Computed values

According to SevenNet-l3i5 (machine-learned potential), MnCuZn2 [P4/mmm] has a lowest optical-branch frequency at the BZ center (negative for an imaginary mode) of 101.3 cm-1.
According to HSE06, KZn4AsO3 [P-6m2] has a calculated VBM–CBM gap of 0.84 eV.
According to HSE06, neutral lithium at an interstitial site (Li_i) in LaYH6O6 [P-6] (28-atom cell) has a calculated largest energy gap near the Fermi level of 3.843 eV, a calculated energy gap between occupied and unoccupied states of 1.074 eV, a total spin moment per cell of 1 Bohr magnetons and a largest atomic spin magnetic moment of 0.052 Bohr magnetons.
According to BLYP, the (100) surface of KCu3S2 [C2/m] (13.2 Å film) has a calculated direct band gap of 0.600 eV. In experiments on bulk KCu3S2 (C2/m), the band gap is 1.46 eV (powder, UV-vis absorption).
At the PET-MAD-S 1.6+D3(BJ) (machine-learned potential) level, a 2D sheet of ε-indium monoselenide (1 layer) shows a formation energy from the elements of -0.61 eV atom⁻¹.
At the r²SCAN level, AgMg2GaS4 [Pmn21] shows a formation energy from the elements of -1.15 eV atom⁻¹.
At the rev-vdW-DF2 level, MoSeTe [P63mc] shows a volume of 22.8 A^3/atom.
According to LDA, Cl substituting for S in FeIn2S4 [I41/amd] (1 in 16) (remark: doubtful: it includes the strain energy of another functional's geometry) has a substitution energy E_sub of -0.61 eV.
At the PET-OMat-S (machine-learned potential) level, the (110) surface of alpha-Sn [Fd-3m] (9.5 Å film, hydrogen-capped) shows an E_surf with the bulk solid and H2 molecules as reference states of 0.410 J/m2.
According to PBEsol, arsenic-site cadmium (Cd_As) in K2As2SnS6 [P-3] (1 in 6) has a calculated largest energy gap near the Fermi level of 1.369 eV and a calculated energy gap between occupied and unoccupied states of 0.000 eV. Measurements on undoped K2As2SnS6 (P-3) find a band gap of 1.89 eV (powder, diffuse reflectance).
According to PET-OMAD-S (machine-learned potential), the (001) surface of SrAg2Hg [Cmcm] (15.1 Å film) has a surface energy of 0.74 J/m2.
At the PBE level, the (010) surface of Mg2CdHg2S2Te3 [Cm] (4.4 Å film) shows an ionization potential of 5.63 eV.
According to SevenNet-0 (machine-learned potential), YScAlN3 [P3m1] has a K_0 of 207 GPa.
At the rev-vdW-DF2 level, GeBiSbTe4 [P2/m] shows an average electron effective mass of 0.12 m_e.
According to PET-MAD-S 1.6 (machine-learned potential), Ga2AlSb3 [P3m1] has a formation energy from the elements of -0.24 eV atom⁻¹.
At the PBEsol level, Pt3Te2Se2S2 [P1] shows a mean bond length at the Te site for 3-fold coordination of 2.629 Å.
According to PBEsol, zinc-site gallium (Ga_Zn) (site 2 of 2) in HgCdZn2S4 [P3m1] (1 in 8) has a unit-cell edge length a of 3.960 Å, a lattice parameter c of 13.13 Å, an average distance from the dopant site to its 4 nearest neighbors of 2.393 Å and a ΔV_atom/V_atom of 1.349 %.
According to r²SCAN, the (11-20) surface of VNbC2 [P-6m2] (4.4 Å film) (remark: doubtful) has an electronic DOS in a window of about ±0.2 eV centered on the Fermi energy of 0.613 states/eV per atom.
At the r²SCAN level, the (001) surface of B20 ruthenium monosilicide (7.1 Å film) (remark: doubtful: it includes the strain energy of another functional's geometry) shows a surface energy of 2.30 J/m2.
At the PBE+D3(BJ) level, tolbachite (cupric chloride) shows a largest atomic spin magnetic moment of 0.497 Bohr magnetons. When it is measured, the ordered moment is 0.5 μB (monoclinic layered, for Cu, 2 K, neutron powder diffraction).
At the r²SCAN level, neutral interstitial selenium (Se_i) in antifluorite lithium selenide (48-atom cell, Se-rich) (remark: doubtful: it includes the strain energy of another functional's geometry) shows a defect formation energy of 1.80 eV.
At the PET-OMAD-S (machine-learned potential) level, the (100) surface of cesium strontium bromide [Pnma] (8.4 Å film) shows a surface energy of 0.20 J/m2.
According to rev-vdW-DF2, selenium-site bromine (Br_Se) (site 5 of 7) in Pt5S3Se7 [P3m1] (14.3% Br) has an electronic DOS in a window of about ±0.4 eV centered on the Fermi energy of 0.330 states/eV per atom.
According to MACE-MPA-0 (machine-learned potential), the (100) surface of SnSiGe2 [Pmn21] (4.1 Å film, hydrogen-capped) has an E_surf with the bulk solid and H2 molecules as reference states of 0.200 J/m2.
At the SCAN level, O substituting for N (site 2 of 4) in alpha-Si3N4 [P31c] (1 in 16) shows a total spin moment per cell of 0.945 Bohr magnetons and a largest atomic spin magnetic moment of 0.089 Bohr magnetons.
At the LDA level, a neutral vacant gallium site (Va_Ga) in In2GaSb3 [P3m1] (24-atom cell) (remark: doubtful) shows an electronic DOS in a window of about ±0.4 eV centered on the Fermi energy of 0.305 states/eV per atom.
According to MACE-MPA-0 (machine-learned potential), Hf2MoWO10 [Cm] has a volume of 14.6 A^3/atom.
At the r²SCAN level, pyrite-type platinum diphosphide shows a calculated direct band gap of 1.776 eV.
At the LDA level, alpha-tin(II) sulfide (remark: doubtful: it includes the strain energy of another functional's geometry) shows a formation energy from the elements of -0.51 eV atom⁻¹. Experimentally, SnS (Pnma) has a formation enthalpy of -100 kJ/mol (298 K).
According to LDA, the (100) surface of RuNiGe2 [P21] (14.1 Å film) has an electronic DOS in a window of about ±0.2 eV centered on the Fermi energy of 0.433 states/eV per atom.
At the r²SCAN level, Si6C4SnGe [P1] shows a volume of 13.7 A^3/atom.
According to PW91, the (110) surface of chalcopyrite AGS (10.2 Å film) (remark: doubtful: it includes the strain energy of another functional's geometry) has a surface energy of 0.35 J/m2.